DFT results

Task: estimate the r2SCAN meta-GGA result for LiTi2O4 in Imm2.
Answer: electronic density of states near the Fermi level (within about 0.4 eV) 0.218 states/eV per atom

Task: estimate the vdW-DF-cx result for S_As in Ga3NPAs in P3m1 (1 in 4) (remark: doubtful: it includes the strain energy of another functional's geometry).
Answer: substitution energy -1.1 eV

Q: What does DFT (PBEsol) give for a neutral Sb vacancy in CsMnSb in P4/nmm (24-atom cell) (remark: doubtful)?
A: The net magnetic moment of the simulation cell (spin only) is 0.333 μB and the highest spin magnetic moment among all atomic sites is 3.909 μB.

Experimentally, Ni0.5Pt0.5 (alloy, Fm-3m) has an ordered moment of 0.28 μB (for Ni, magnetic diffuse neutron scattering).
Q: What does DFT (PBE) give for L10 NiPt?
A: The electronic density of states near the Fermi level (within about 0.2 eV) is 1.468 states/eV per atom, the spin polarisation of the electronic states near the Fermi level is -52.77 % and the highest spin magnetic moment among all atomic sites is 0.705 μB.

Experimentally, bulk PdSe2 (layered pentagonal, Pbca) has a band gap of 0.5 eV (optical transmission and reflection).
Task: estimate the DFT (PBEsol) result for the (100) surface of orthorhombic PdSe2 in Pbca (15.8 Å film).
Answer: calculated E_gap 0.0 eV

Task: estimate the DFT-LDA result for Ca_Zn^0 in CaHfIrZn in F-43m (32-atom cell).
Answer: electronic density of states near the Fermi level (within about 0.4 eV) 0.587 states/eV per atom

Task: estimate the DFT (PBEsol) result for V_O^0 (next to 2 Zr) in Ba2ZrSnO6 in P4/mmm (30-atom cell).
Answer: mean radial displacement of the defect's first coordination shell (positive outward) 0.055 Å and largest displacement of a host atom 0.157 Å

Task: estimate the MACE-MPA-0 (machine-learned potential) result for the (010) TiSi surface in Cmmm (8.4 Å film).
Answer: E_surf 1.2 J/m²